[MS2] Laves phase CsBi2: formation enthalpy = -0.36 eV per atom
[DFT-LDA] matlockite-type SrClF: formation enthalpy = -3.54 eV per atom
[MS2] β-YF3: formation enthalpy = -4.14 eV per atom [observed: formation enthalpy -410.7 kcal/mol (orthorhombic, 298 K)]
[revPBE+D3] β-FeSO4 (remark: D3 may have made this false): formation enthalpy = -1.20 eV per atom [observed: FeSO4 (Cmcm): formation enthalpy -928.85 kJ/mol (298 K)]
[MS2] Tm2CdS4 thiospinel: formation enthalpy = -1.78 eV per atom
[DFT (PBE)] Heusler Rh2MnGe: formation enthalpy = -0.43 eV per atom
[r2SCAN meta-GGA] tetragonal TlSe: formation enthalpy = -0.38 eV per atom [observed: formation enthalpy -61.3 kJ/mol (298 K)]
[r2SCAN meta-GGA] herzenbergite (SnS): formation enthalpy = -0.49 eV per atom [observed: formation enthalpy -0.5182 eV/atom (298 K)]
[r²SCAN+D4] tetragonal Pb4Ga4GeS12 [P-42_1c]: formation enthalpy = -0.74 eV per atom
[PET-OMATPES (a learned potential that was trained on r²SCAN), at its own relaxed structure and not DFT's] rutile FeF2 [P4_2/mnm]: formation enthalpy = -2.36 eV per atom [observed: formation enthalpy -168 kcal/mol (rutile)]
[rVV10] spinel ZnCo2O4: formation enthalpy = -1.41 eV per atom
[BLYP] KCu3S2 [C2/m] (remark: it relaxed far from the starting structure): formation enthalpy = -0.52 eV per atom
[optB86b-vdW] monoclinic Na2CdSnS4 [C2]: formation enthalpy = -0.82 eV per atom
[DFT (PBEsol)] rhombohedral CsGeI3 [R3m]: formation enthalpy = -0.83 eV per atom
[PET-OMat (a learned potential that was trained on PBE), at its own relaxed structure and not DFT's] orthorhombic ThSi [Pnma]: formation enthalpy = -0.69 eV per atom [observed: formation enthalpy -128 kJ/mol, or -0.6633 eV/atom (orthorhombic, 298 K)]
[B3LYP] rhombohedral LuFe2O4 [R-3m]: formation enthalpy = -2.48 eV per atom
[optB88-vdW] orthorhombic PdS2 [Pbca]: formation enthalpy = -0.32 eV per atom [observed: formation enthalpy -18.7 kcal/mol (298 K)]
[optB88-vdW] orthorhombic Mg2GeSe4 [Pnma]: formation enthalpy = -0.89 eV per atom
[r²SCAN-L] rhombohedral AgAsSe2 [R-3m]: formation enthalpy = -0.08 eV per atom [observed: AgAsSe2 (phase not stated): formation enthalpy -54.4 kJ/mol (298 K, EMF)]
[MS2] cubic NaI [Fm-3m]: formation enthalpy = -1.34 eV per atom [observed: formation enthalpy -287.9 kJ/mol (rock salt (B1), 298 K)]
[revPBE] Mg3Sb2 [P-3m1]: formation enthalpy = -0.38 eV per atom [observed: formation enthalpy -71.74 kcal/mol (α, 298 K)]
[optB86b-vdW] NaBa2Cu3S5 [C2/m]: formation enthalpy = -1.10 eV per atom
[B3LYP] inverse spinel Fe3O4: formation enthalpy = -1.78 eV per atom [observed: formation enthalpy -1117.1 kJ/mol (magnetite, 298 K)]
[r²SCAN0] h-TbInO3: formation enthalpy = -2.89 eV per atom
[HSEsol] titanite-type CaSi2O5 [C2/c]: formation enthalpy = -3.10 eV per atom [observed: CaSi2O5 (P-1): formation enthalpy -2483 kJ/mol (by high-temperature oxide melt calorimetry)]
[PET-OMATPES (a learned potential that was trained on r²SCAN), at its own relaxed structure and not DFT's] monoclinic Hg2SO4 [P2/c]: formation enthalpy = -1.02 eV per atom [observed: formation enthalpy -743.1 kJ/mol (monoclinic, 298 K)]
[revPBE] ZrPt [Cmcm]: formation enthalpy = -1.10 eV per atom [observed: formation enthalpy -190 kJ/mol]
[SCAN] MnP-type PtSi: formation enthalpy = -0.81 eV per atom [observed: formation enthalpy -120 kJ/mol (298.15 K)]
[rVV10] monoclinic Tl2Te [C2/c]: formation enthalpy = -0.28 eV per atom [observed: formation enthalpy -19.2 kcal/mol (298 K)]
[LAK] monoclinic KEuGeS4 [P2_1]: formation enthalpy = -1.28 eV per atom
[HSE06+D3] beta-NiS (remark: D3 may have made this false): formation enthalpy = -0.63 eV per atom [observed: formation enthalpy -83 kJ/mol (trigonal, 298 K)]
[OFR2] triclinic Tl4Nb2S11 [P-1]: formation enthalpy = -0.62 eV per atom